First-principles data

## Co2SnWO7 [Cm]
PET-OMat-S (machine-learned potential) results
lowest zone-centre optic mode frequency (negative when imaginary): -42.79 cm^-1

## GeSc2Te4 [I-4m2]
MACE-MPA-0 (machine-learned potential) results
remark: without LO-TO splitting
highest Γ-point phonon frequency: 186 cm^-1

## Al2NiNb [I-4m2]
revPBE results
density of states within about 0.2 eV of the Fermi energy: 0.884 states/eV per atom
Fermi velocity averaged over the Fermi surface: 2.836 10⁵ m/s

## CoFeLa2O6 [P-1]
LAK results
max. atomic spin moment m_s: 4.012 Bohr magnetons

## Ge2Sb2S2Te3 [Cm], under an applied pressure of 6 GPa
DFT-r2SCAN results
remark: doubtful: the gap is so narrow that the bands may be crossed or inverted
calculated VBM–CBM gap: 0.07 eV

## Al5CuNi3Rh [P4mm]
DFT (LDA) results
remark: doubtful: it includes the strain energy of another functional's geometry
ΔE_f: -0.68 eV per atom

## CSi3 [P3m1], ε_[0001] = +1.2%, uniaxial
DFT-PBE results
remark: doubtful
strain-induced change in total energy: 1.940 meV/atom

## Cr2NaKF8 [Immm]
DFT-PBEsol results
calculated VBM–CBM gap: 1.23 eV

## BiIn [P4/nmm], ε_[001] = -1.2%, uniaxial
DFT-PBE results
a: 4.978 Å
c-axis lattice parameter: 5.026 Å
ρ_calc: 8.634 g/cm^3
mean nearest-neighbor separation: 3.161 Å
distance from bismuth to the closest atom in its first coordination shell: 3.161 Å
longest Bi–X distance (X = first-shell neighbor): 3.161 Å
experimental value: unstrained BiIn (PH4I type (B10), P4/nmm): a = 5, c = 4.77 Å

## Cd2Mg5O7 [I4/mmm], ε_biax = -3% in the (001) plane
DFT-PBE results
effective mass of electrons: 0.28 m0

## FeCo3 [Pm-3m]
DFT (LDA) results
density of states within about 0.2 eV of the Fermi energy: 1.303 states/eV per atom
Fermi velocity averaged over the Fermi surface: 2.822 10⁵ m/s
degree of spin polarisation around E_F: -45.43 %
max. atomic spin moment m_s: 2.501 Bohr magnetons

## SnMg14Sb [Amm2], ε_biax = +2.4% in the (001) plane
DFT-PBEsol results
longest Sn–X distance (X = first-shell neighbor): 3.480 Å
strain perpendicular to the (001) plane: -2.126 %

## BN, free-standing 2D crystal
DFT-PBE results
valence band maximum below the vacuum level: 5.84 eV

## BiAuSSe [R3m]
DFT-r2SCAN results
calculated VBM–CBM gap: 0.00 eV

## Fe3Y [R-3m]
DFT-PBE results
net magnetization: 1.38 μ_B/atom
experimental value: saturation moment per atom = 1.25 μB

## Zn3CdO4 [Cm]
PBE+D3(BJ) results
effective mass of electrons: 0.10 m0

## AlB5Sb6 [Amm2]
DFT (LDA) results
calculated VBM–CBM gap: 0.00 eV

## NbVLi2O6 [R-3], with the lattice vectors of Li2TaNbO6
DFT-HSE06 results
calculated VBM–CBM gap: 2.21 eV

## W [Im-3m]
WC results
compression modulus: 321 GPa
experimental value: bulk modulus = 311 GPa (293 K)

## GeSi2N4 [Pm], at 5 GPa
DFT-PBE results
longest Si–X distance (X = first-shell neighbor): 1.771 Å
ΔV/V: -2.230 %

## sphalerite ZnTe, ε_biax = -2% in the (110) plane
r²SCAN+D3(BJ) results
volume: 27.1 Å3/atom
experimental value: unstrained ZnTe (F-43m): volume = 28.08 Å³/atom (diffraction)

## ZrHfSi2O8 [I-4m2], ε_biax = -4.5% in the (110) plane
DFT-PBEsol results
harmonic average of the effective mass of holes over crystal directions: 2.658 m0
average in-plane stress (σ_xx + σ_yy)/2 (tensile > 0): -16.34 GPa

## ZrTi2N3 [P-3m1]
TPSS results
density of states within about 0.2 eV of the Fermi energy: 0.357 states/eV per atom

## T1-phase NbNaO3, ε_biax = -4.5% in the (001) plane
MS2 results
harmonic average of the effective mass of holes over crystal directions: 2.368 m0

## VZrN2 [R-3m]
rSCAN results
remark: doubtful: it includes the strain energy of another functional's geometry
ΔE_f: -1.48 eV per atom

## ZnCdSeTe [P3m1], ε_[11-20] = +0.8%, uniaxial
DFT-PBEsol results
lowest zone-centre optic mode frequency (negative when imaginary): 34.02 cm^-1

## Co3La2Ge3Si2 [Ibam]
DFT-PBE results
a: 9.775 Å
cell length b: 11.88 Å
c-axis lattice parameter: 5.870 Å

## Al4P2AsSb [P-42m]
SevenNet-0 (machine-learned potential) results
polycrystalline shear modulus in the Voigt-Reuss-Hill approximation: 31.22 GPa
polycrystalline Young's modulus (Hill): 82.23 GPa
elastic constant C11: 103.1 GPa
elastic constant C12: 58.94 GPa
elastic constant C13: 60.24 GPa
elastic constant C33: 108.5 GPa

## GeSi2 [I-4m2], ε_[001] = +1%, uniaxial
Tersoff (force field) results
volume: 20.9 Å3/atom

## Nb2AlLiO6 [Pmm2]
DFT-r2SCAN results
density of states within about 0.2 eV of the Fermi energy: 0.323 states/eV per atom

## InScN2 [Cm]
DFT-r2SCAN results
calculated direct band gap: 1.878 eV

## SbFeO2F2 [C2/c], ε_biax = +1% in the (100) plane
DFT (LDA) results
remark: doubtful: the k-points may have missed a band edge, or a crossing of bands
harmonic average of the effective mass of holes over crystal directions: 1.373 m0